Formula & Space group & Theory & Remark & Bulk modulus [GPa] & experiment \\
\hline
Sc6Zn2HgAl3 & Cmmm & GGA-PBEsol & - & 83 & - \\
Ca2Au3Ga & Pmm2 & GGA-PBEsol & - & 63 & - \\
CsNaMg2Bi2 & P4mm & GGA-PBEsol & - & 17 & - \\
Li2MgCl4 & Cmmm & GGA-PBEsol & - & 26 & - \\
Mo3WO8 & Pm-3m & HISS & - & 331 & - \\
TaSnSe2 & P-6m2 & HISS & - & 69 & - \\
Sc4ZrTi3In4 & C2/m & GGA-PBEsol & - & 87 & - \\
BeZnHg4TeSe5 & Cm & SevenNet-0 (machine-learned potential) & - & 45 & - \\
ZnP2 & P6_3/mmc & HSE & - & 82 & ZnP2 (P43212): bulk modulus = 62.91 GPa (listed as experimental) \\
ScIrGa2 & Cmcm & PET-OMat-S (machine-learned potential) & - & 117 & - \\
CuAu2Zn & P4/mmm & MACE-MPA-0 (machine-learned potential) & - & 124 & - \\
KCdF2Br & P4/mmm & PET-MAD-S 1.6 (machine-learned potential) & - & 47 & - \\
delafossite CuGaO2 & - & PET-OMAD-S (machine-learned potential) & - & 162 & bulk modulus = 202 GPa (delafossite, powder) \\
Ta4Pt & I4/m & GGA-PBEsol & - & 230 & - \\
HfZr3Au4Al4 & Imm2 & GGA-PBEsol & doubtful: it relaxed to a cell whose proportions differ from the given one's by over 8% & 114 & - \\
Sb4O2S2TeSe & Cm & HSE06+D3(BJ) & - & 35 & - \\
CuSc3As2Te2 & P-4m2 & SevenNet-l3i5 (machine-learned potential) & - & 43 & - \\
TaPdS2 & R-3m & GGA-PBEsol & - & 127 & - \\
Ta2NbRu3Ni3Cu3 & P-1 & SevenNet-0 (machine-learned potential) & doubtful: it relaxed to a cell whose proportions differ from the given one's by over 8% & 187 & - \\
PtNi3Ge2 & P4mm & GGA-PBEsol & - & 198 & - \\
Pt6Cd3Ag & Pm & r²SCAN & - & 184 & - \\
In2GaBi3 & Cm & PET-OMAD-S (machine-learned potential) & - & 48 & - \\
HgTlAs3O6 & R3 & HSE03 & - & 29 & - \\
LiZrRuSb & F-43m & PET-OMAD-S (machine-learned potential) & - & 136 & - \\
HgSiS & Pmn2_1 & r²SCAN & - & 21 & - \\
AgZnBi & C2/m & GGA-PBEsol & - & 63 & - \\
KTlGeCl6 & F-43m & LDA+SOC & - & 26 & - \\
Ti2TaSi2 & P4/mbm & SevenNet-0 (machine-learned potential) & - & 163 & - \\
TiIn4N5 & I-4m2 & GGA-PBEsol & - & 144 & - \\
InAl4SbP4 & Cm & HSE & - & 78 & - \\
arsenopyrite FeAsS & - & PET-OMAD-S (machine-learned potential) & - & 149 & bulk modulus = 123 GPa (powder, synchrotron X-ray diffraction in a diamond anvil cell to 28.2 GPa) \\
Sr3InO & Pm-3m & GGA-PBEsol & - & 43 & - \\